Q: What does PET-OMat-S (machine-learned potential) give for TiMoN in C2, No. 5?
A: The bulk modulus B_0 is 196 GPa.

Task: estimate the PBE+D3(BJ) result for ordered Ge0.5Si0.5C in P-6m2, No. 187 (biaxially strained by +1.5% in the (0001) plane, cell otherwise fixed) (remark: without LO-TO splitting).
Answer: highest optical phonon frequency at Γ 866 cm-1

Task: estimate the PET-OMAD-S (machine-learned potential) result for ordered LaAl1.5In0.5 in Pmm2, No. 25 (biaxially strained by +2% in the (001) plane, cell otherwise fixed).
Answer: strain-induced change in total energy 7.006 meV per atom and mean biaxial stress (tension positive) 2.159 GPa

Task: estimate the PET-OMat-S (machine-learned potential) result for ordered Ge0.75Si0.25 in P-4m2, No. 115 (+2% [001] uniaxial strain).
Answer: lowest zone-center optical phonon frequency (negative if imaginary) 89.96 cm-1

Q: What does B3LYP give for tausonite (SrTiO3) (+1% [001] uniaxial strain)?
A: The theoretical minimum direct band gap is 3.890 eV.
In experiments on unstrained SrTiO3 (Pm-3m), the smallest direct gap is 3.85 eV (spectroscopic ellipsometry at room temperature).

Task: estimate the BLYP result for Cu2InGaO4 in Pnnm, No. 58 ((100)-plane biaxial strain: +1%).
Answer: strain-induced change in total energy 2.039 meV per atom and mean biaxial stress (tension positive) 2.353 GPa

Task: estimate the HSE06@PBE result for In2AlGaN4 in Cm (+1% biaxial strain in the (100) plane).
Answer: theoretical E_gap 1.80 eV

Q: What does PET-OMAD-S (machine-learned potential) give for AlB2P2As in I-4m2, No. 119?
A: The mean atomic volume is 14.9 A^3/atom.

Task: estimate the CHGNet 0.3.0 (machine-learned potential) result for CaGa2P2 in P63/mmc, No. 194 (biaxially strained by +2.4% in the (0001) plane, cell otherwise fixed).
Answer: lowest zone-center optical phonon frequency (negative if imaginary) 30.94 cm-1

Task: estimate the GGA-PBEsol result for HfTaNi6 in P-6m2, No. 187 ((11-20)-plane biaxial strain: -1%).
Answer: unit cell dimension a 5.103 Å, unit-cell edge length c 4.208 Å, crystallographic density D_x 12.34 g/cm³, mean nearest-neighbour (NN) spacing 2.479 Å, distance from tantalum to the closest atom in its first coordination shell 2.552 Å and d_max from Ta to its first coordination shell 2.598 Å

Q: What does PW91 give for CaCu5-type LaNi5 in P6/mmm, No. 191?
A: The mean atomic volume is 14.3 A^3/atom.
As measured, it has a volume of 14.46 Å³/atom (diffraction).

Q: What does TPSS give for Na4Fe3ZnAs4 in Pmm2, No. 25?
A: The density of electronic states g(E) within roughly 0.4 eV on either side of the Fermi level is 0.538 states/eV per atom, the spin polarization P close to the Fermi level is -26.09 % and the maximum local spin moment is 2.634 Bohr magnetons.